Compound  Symmetry  System  Method  Remark  Result  experiment
SbSeCl  #166  -  r2SCAN+D3(BJ)  -  volume per atom 28 A^3/atom  -
AlS  #58  -  PET-MAD-S 1.6 (machine-learned potential)  -  volume per atom 23 A^3/atom  -
Mn₃Ge  #223  -  HSEsol  doubtful  volume per atom 16 A^3/atom  -
Zr2Pd9Cu  P4/mmm  Y substituting for Zr, 1 in 4  r²SCAN  -  energy of substitution 0.1 eV  -
Au₆RhZr₂(001) surface  #12  thickness t = 12.5 Å  PET-OMat-S (machine-learned potential)  -  surface energy γ 1.4 J/m²  -
Mo₃C₂Si  #194  -  SG4  -  mean density of states in a window of roughly ±0.4 eV centred on EF 0.678 states/eV per atom  -
NiAgRuCu2Al5  Cm  -  optB86b-vdW  doubtful: it includes the strain energy of another functional's geometry  excess enthalpy over a mechanical mixture of Cm NiAg₂Cu₂Al₅ and Cm NiRu₂Cu₂Al₅ -9.082 meV/atom  -
TlCdSb  Pnma  (010) surface, 7.4 Å film  vdW-DF-C09  doubtful: it includes the strain energy of another functional's geometry  surface energy γ 0.5 J/m²  -
Sn₆Ru₄Y(001) surface  #121  thickness t = 4.9 Å  PBEsol  -  vacuum work function 4.5 eV  -
Ga₆AsSb₅  #146  -  vdW-DF2  -  computed highest occupied to lowest unoccupied eigenvalue gap 0.000 eV  -
Al₂MgO₄ spinel  #227  Lu on the Mg site, 1/8 substitution  HSE06  -  computed width of the largest electronic gap close to EF 6.678 eV; computed highest occupied to lowest unoccupied eigenvalue gap 0.000 eV  -
Ba₄SbBr₅(110) surface  #12  thickness t = 19.0 Å  HSE06  -  computed direct gap Eg,dir 2.185 eV  -
AgPt₂Sc₄(101̄1) surface  #166  thickness t = 11.8 Å  r²SCAN  -  vacuum work function 3.2 eV  -
Pt3ZrTeSe7  P3m1  P substituting for Se (site 7 of 7), 1 in 21  r2SCAN+D3(BJ)  doubtful: the average over energy may be far from the value at the Fermi level itself, and can even change the other way  mean density of states in a window of roughly ±0.4 eV centred on EF 0.168 states/eV per atom  -
CrN  I4/mmm  -  PBEsol  -  mean density of states in a window of roughly ±0.4 eV centred on EF 0.787 states/eV per atom; maximum spin magnetic moment on a single atom 1.960 μ_B  CrN (orthorhombic antiferromagnetic, Pnma): ordered moment = 2.36 μB (for Cr, neutron diffraction)
CdSn3Se4  P4/mmm  (110) surface, 8.8 Å film  r²SCAN  -  CBM depth below vacuum 4.0 eV  -